Calculated properties

compound  symmetry  case  expt.  method  remark  result
iron(III) tantalate  C2/m, #12  -  FeTaO4 (P42/mnm): ordered moment = 2.96 μB (for Fe, 77 K)  LAK  -  maximum site-projected spin moment 4.185 μB
InAl4GaN6  P3m1, #156  +3% biaxial strain in the (10-10) plane  -  DFT-PBE  -  directionally averaged hole effective mass (harmonic mean) 0.702 m₀
Cs4BiTaCl12  R-3m, #166  -  -  DFT-HSE06  -  calculated band-gap energy 1.98 eV
RuNi3Si8  P4/mmm, #123  -  -  SevenNet-l3i5 (machine-learned potential)  -  isotropic shear modulus μ (Hill approximation) 25.34 GPa; modulus of elasticity (Hill average) 72.50 GPa; elastic tensor component C11 206.7 GPa; elastic tensor component C12 142.5 GPa; elastic tensor component C13 168.8 GPa; elastic tensor component C33 203.3 GPa
Cr2CO  R-3m, #166  -  -  DFT (LDA)  not the ground state  enthalpy of formation -0.72 eV per atom
In2GaP2As  P3m1, #156  -  -  DFT-PBEsol  doubtful: the gap is so narrow that the bands may be crossed or inverted  calculated band-gap energy 0.04 eV
CdZnGeO4  Imma, #74  -  -  MACE-MPA-0 (machine-learned potential)  -  lowest zone-centre optic mode frequency (negative when imaginary) 61.35 cm^-1
Fe6B2Sn5  Amm2, #38  -  -  DFT-PBE  -  enthalpy of formation 0.00 eV per atom
Sc2SnSiO7  Cm, #8  -  -  rigid-ion Morse (force field)  doubtful: it relaxed to a cell whose proportions differ from the given one's by over 8%; without LO-TO splitting  top zone-centre optical mode 953 cm^-1
PdTe2  P-3m1  +1% uniaxial strain along [1-100]  unstrained PdTe2 (P-3m1): volume = 23.90 Å³/atom (113 K, diffraction)  DFT-PBEsol  -  volume per atom 24.0 Å^3/atom
Co2NiSi6  P-3m1, #164  -  -  DFT-r2SCAN  -  volume per atom 12.6 Å^3/atom
Zr2CN  R-3m, #166  -  -  DFT-PBE  -  ρ 6.868 g/cm³; average nearest-neighbor distance 2.323 Å; cell parameter a 3.290 Å; lattice constant c 16.13 Å; avg. NN distance at the Zr site (6 neighbors) 2.327 Å